Simulation summary

Task: estimate the TASK result for cubic magnesia (Pm-3n).
Answer: computed smallest direct gap 5.257 eV
In experiments on MgO (magnesia, Fm-3m), the band gap is 7.8 eV.

Task: estimate the r2SCAN result for Cs2Hg3Zr2S8 (P-1).
Answer: volume 30.3 Å³/atom

Task: estimate the HISS result for rhombohedral PtNi3 (R-3m).
Answer: net moment 0.83 μB/atom
Measurements on Ni0.75Pt0.25 (alloy) find a saturation moment per atom of 0.44 μB.

Q: What does GAM give for HfCo2B2 (I4/mmm)?
A: The density of states within about 0.2 eV of the Fermi level is 0.531 states/eV per atom.

Q: What does PBEsol give for rhombohedral Ca2PdSe (R-3m)?
A: The lowest optical phonon at the zone centre (negative if imaginary) is 92.41 cm⁻¹, the mean lattice thermal conductivity at 300 K is 1.709 W/(m K), the lattice thermal conductivity across the c axis at 300 K is 1.560 W/(m K), the lattice thermal conductivity along the c axis at 300 K is 2.007 W/(m K) and the mean lattice thermal conductivity at 300 K with a single isotope of each element is 1.728 W/(m K).

Q: What does PET-OMat-S (machine-learned potential) give for trigonal In4Al2PSb5 (P3m1) (biaxially strained by -3% in the (0001) plane)?
A: The lowest optical phonon at the zone centre (negative if imaginary) is 22.06 cm⁻¹.

Task: estimate the r2SCAN result for PbRhCl6 (R-3m) (remark: without LO-TO splitting).
Answer: top optical phonon 321 cm-1

Q: What does SevenNet-0 (machine-learned potential) give for monoclinic Au2ZnGeS3Te (Cm) (remark: doubtful: it relaxed to a cell whose proportions differ from the given one's by over 8%)?
A: The volume is 25.5 Å³/atom.

Task: estimate the HSE06 result for rhombohedral Al5AsSb4 (R3m) (shear strain of +2.25% between the [0001] and [11-20] directions).
Answer: mean distance to the nearest neighbour 2.600 Å, shortest distance from As to its first shell of neighbours 2.471 Å and longest distance from As to its first shell of neighbours 2.588 Å

Q: What does r²SCAN+rVV10 give for monoclinic Cd2Ge2P3Sb (C2)?
A: The energy of formation is -0.08 eV/atom.

Q: What does LDA give for tetragonal MgRh2NiC (P4/mmm)?
A: The lowest optical phonon at the zone centre (negative if imaginary) is 107.4 cm⁻¹.

Task: estimate the HSE06 result for rhombohedral Ge4SSeTe2 (R3m).
Answer: computed band gap 0.57 eV

Task: estimate the vdW-DF-cx result for Cu2O (Pn-3m) (at 4 GPa).
Answer: volume 12.5 Å³/atom
In experiments on Cu2O (Pn-3m) at ambient pressure, the volume is 12.96 Å³/atom (diffraction).

Task: estimate the r2SCAN result for orthorhombic Tl3H2F (Immm) (at p = 1.5 GPa) (remark: doubtful: this method may have relaxed the cell to another structure than the given one).
Answer: volume 19.2 Å³/atom

Q: What does PBEsol give for tetragonal Ag2GaO4 (I41/a)?
A: The density of states within about 0.4 eV of the Fermi level is 0.498 states/eV per atom and the highest zone-centre vibration of the computed cell is 561.4 cm⁻¹.

Task: estimate the r²SCAN+D3(BJ)-ATM result for rhombohedral Se4O9 (R-3) (biaxially strained by -2% in the (0001) plane).
Answer: volume 12.3 Å³/atom

Q: What does HSE06 give for rhombohedral CuSiAsS (R3m)?
A: The computed band gap is 1.06 eV.

Task: estimate the PET-OMAD-S (machine-learned potential) result for tetragonal SiGe (P4322).
Answer: volume 21.2 Å³/atom

Task: estimate the SCAN0 result for In3AlAs4 (P3m1).
Answer: computed band gap 1.75 eV

Task: estimate the r2SCAN result for cubic TiV2Ru (F-43m) (at p = 3 GPa).
Answer: lowest optical phonon at the zone centre (negative if imaginary) 224.8 cm⁻¹

Q: What does MACE-MPA-0 (machine-learned potential) give for brownmillerite barium indium oxide (remark: without LO-TO splitting)?
A: The top optical phonon is 577 cm-1.

Q: What does PBEsol give for hexagonal IrPd (P-6m2)?
A: The bulk modulus is 292 GPa.

Q: What does PBEsol give for tetragonal Mg4CdS5 (I-4m2)?
A: The volume is 23.0 Å³/atom.

Q: What does HSE06 give for Pb4CdSTe4 (R-3m) (+2% uniaxial strain along [1-100])?
A: The lattice constant a is 4.528 Å, the lattice constant c is 54.29 Å, the density is 7.773 g/cm³, the mean distance to the nearest neighbour is 3.090 Å, the shortest distance from S to its first shell of neighbours is 3.006 Å and the longest distance from S to its first shell of neighbours is 3.103 Å.

Task: estimate the TPSS result for rhombohedral In4GaAs2P3 (R3m) (remark: doubtful: it includes the strain energy of another functional's geometry).
Answer: energy of formation -0.20 eV/atom

Task: estimate the r2SCAN result for β-niobium subcarbide.
Answer: density of states within about 0.4 eV of the Fermi level 0.447 states/eV per atom

Task: estimate the r2SCAN result for monoclinic Ba2CN2Br2 (C2/m) (biaxially strained by -0.5% in the (001) plane).
Answer: volume 26.8 Å³/atom

Q: What does PBEsol give for rhombohedral In7As2Sb5 (R3m) (ε_[11-20] = +0.75%, uniaxial)?
A: The mean transverse strain is -0.236 %.

Task: estimate the LDA result for trigonal RbCu3SSe (P3m1).
Answer: computed band gap 1.11 eV

Q: What does r²SCAN+rVV10 give for trigonal SnBi4S7 (P-3m1) (ε_[11-20] = +1.2%, uniaxial)?
A: The lattice constant a is 4.029 Å, the lattice constant c is 21.97 Å, the density is 6.293 g/cm³, the mean distance to the nearest neighbour is 2.781 Å, the shortest distance from S to its first shell of neighbours is 2.719 Å and the longest distance from S to its first shell of neighbours is 2.995 Å.

Q: What does LDA give for orthorhombic GaAlPN (Pmm2)?
A: The lowest optical phonon at the zone centre (negative if imaginary) is 160.2 cm⁻¹.

Q: What does LDA give for trigonal KMgPCl6 (P312) (biaxially strained by +3.6% in the (10-10) plane)?
A: The volume is 26.3 Å³/atom.